First-principles data

DFT-r2SCAN gives tetragonal CsZn4P3 [P4/mmm] a volume of 21.4 Å³ per atom. As measured, it has a volume of 21.56 Å³/atom (200 K, diffraction).